Pb4SnTe5 (C2/m), -0.5% biaxial strain in the (100) plane / GFN1-xTB (tight binding) / energy relative to the unstrained cell: 0.458 meV/atom / mean in-plane stress, positive in tension: -0.492 GPa
trigonal Ta₂Nb₃VN₆ (No. 156) / DFT (PBEsol) / lattice constant a: 2.904 Å / lattice constant c: 16.94 Å / density: 10.41 g/cm³ / mean distance to the nearest neighbour: 2.183 Å / shortest distance from N to its first shell of neighbours: 2.112 Å / longest distance from N to its first shell of neighbours: 2.213 Å
WGeSi (I4mm), at 12 GPa / DFT (PBEsol) / volume: 13.4 Å³ per atom
α-GeTe / MACE-MPA-0 (machine-learned potential) / shear modulus (Hill average): 14.93 GPa / Young's modulus (Hill average): 38.58 GPa / elastic constant C11: 72.87 GPa / elastic constant C12: 20.48 GPa / elastic constant C13: 20.36 GPa / elastic constant C33: 32.19 GPa [observed: shear modulus 23.4 GPa (ultrasonic pulse-echo time of flight), Young's modulus 50.9 GPa (resonant ultrasound spectroscopy at room temperature)]
HfZrO4 (R-3m), at 6 GPa / DFT (PBEsol) / change in volume: -2.171 %
hexagonal Lu₈Te (No. 189), -3% axial strain along [11-20] at fixed cross-section / DFT (PBE) / density of states within about 0.2 eV of the Fermi level: 1.012 states/eV per atom / energy relative to the unstrained cell: 8.089 meV/atom / uniaxial stress, positive in tension: -3.084 GPa
trigonal Ge₄SiC₃ (No. 156) / r2SCAN meta-GGA (remark: doubtful) / density of states within about 0.2 eV of the Fermi level: 0.208 states/eV per atom
trigonal GeBi₂Sb₂Se₇ (No. 156), ε_biax = +1% in the (0001) plane / rVV10 / volume: 28.4 Å³ per atom
B2 NiMn (No. 221) / DFT (PBEsol) / density of states within about 0.2 eV of the Fermi level: 0.765 states/eV per atom / mean Fermi velocity: 3.556 10⁵ m/s / spin polarisation near the Fermi level: -64.09 % / largest spin moment on one atom: 3.418 μB / Drude plasma energy (mean over directions): 5.586 eV / resistivity times mean free path, ρλ (mean over directions): 7.678 10⁻¹⁶ Ω m²
rock salt AlN / DFT-LDA / energy relative to the wurtzite structure: 97.80 meV/atom
GeSi2O6 (C2) / DFT (PBE) / lattice constant a: 8.803 Å / lattice constant b: 5.000 Å / lattice constant c: 5.586 Å / density: 3.037 g/cm³ / mean distance to the nearest neighbour: 1.656 Å / β of the conventional cell: 90.66 °
hexagonal Zr₃Fe₄Sb₂ (No. 189), at a pressure of 1.5 GPa / DFT (PBEsol) / density of states within about 0.2 eV of the Fermi level: 0.812 states/eV per atom
hexagonal LiVNBr (No. 187) / PBE+D3(BJ) / volume: 12.4 Å³ per atom
LaYAl2O6 (R32), +1.2% biaxial strain in the (0001) plane / DFT (PBE) / volume: 11.0 Å³ per atom
InAlN2 (P3m1), +2% biaxial strain in the (11-20) plane / DFT (PBEsol) / lowest optical phonon at the zone centre (negative if imaginary): 141.8 cm⁻¹
wurtzite AlSb (P63mc), -1% biaxial strain in the (11-20) plane / WC / energy relative to the unstrained cell: 1.991 meV/atom / mean in-plane stress, positive in tension: -1.095 GPa
orthorhombic AgInBi (No. 44), uniaxial strain ε = +2% along [010] / PBE+D3(BJ) / volume: 24.5 Å³ per atom
orthorhombic InBNSb (No. 25) / PET-MAD-S 1.6 (machine-learned potential) / volume: 18.6 Å³ per atom
monoclinic TaW₂Mo₂ (No. 8) / DFT (PBEsol) / formation energy: -0.09 eV per atom
trigonal LaAl₃O₆ (No. 156) / DFT (PBEsol) / density: 4.492 g/cm³ / mean distance to the nearest neighbour: 1.912 Å / lattice constant a: 3.165 Å / lattice constant c: 13.46 Å / mean distance from the Al site to its first shell of neighbours: 1.998 Å
monoclinic PbSi₇ (No. 6) / r2SCAN meta-GGA / bulk modulus: 82 GPa
rhombohedral Pt₄Na₇Sb (No. 146) / DFT (PBEsol) / volume: 25.6 Å³ per atom
Sc2Se2Te, sheet / DFT (PBE) / electron affinity: 4.54 eV
monoclinic W₄MoN₅ (No. 8), uniaxial strain ε = +1% along [100] / PET-MAD-S 1.6 (machine-learned potential) / energy relative to the unstrained cell: 1.066 meV/atom / uniaxial stress, positive in tension: 3.391 GPa